First-principles data

1. marcasite-type iron diselenide in Pnnm: r2SCANh calculated band gap 1.72 eV [lab value: band gap 0.9 eV]
2. demicheleite-(Cl) (BiSCl) in Pnma: r2SCAN+D4 calculated band gap 2.19 eV [lab value: band gap 1.89 eV (experimental value quoted from Springer Materials)]
3. tetragonal AuCsI3 perovskite: PBE0 calculated band gap 2.03 eV [lab value: band gap 1.31 eV]
4. alpha-tin monoxide: LAK calculated band gap 1.49 eV [lab value: band gap 0.7 eV (indirect, optical absorption)]
5. orthorhombic GeS in Pnma: r2SCAN-L calculated band gap 1.33 eV [lab value: band gap 1.77 eV (298 K)]
6. trigonal CsO12Se2Ta3 in P-3m1: HSE06 calculated band gap 4.17 eV
7. scheelite-type barium tungstate, on the r2SCAN structure: r2SCANh calculated band gap 6.11 eV
8. rock-salt SrS in Fm-3m, on the r2SCAN+rVV10 structure: G0W0 from r2SCAN calculated band gap 4.46 eV [lab value: band gap 4.3 eV (face-centred cubic)]
9. antifluorite K2Se in Fm-3m: r2SCAN-L calculated band gap 2.35 eV
10. spinel ZnCr2S4 in Fd-3m: HSEsol calculated band gap 1.49 eV
11. cotunnite-type PbBr2 in Pnma: BEEF-vdW calculated band gap 2.67 eV [lab value: optical gap 3.97 eV (8 K, polarized reflectance)]
12. demicheleite-(Br) (bismuth sulfobromide): optB86b-vdW calculated band gap 1.89 eV [lab value: optical gap 1.96 eV (optical absorption)]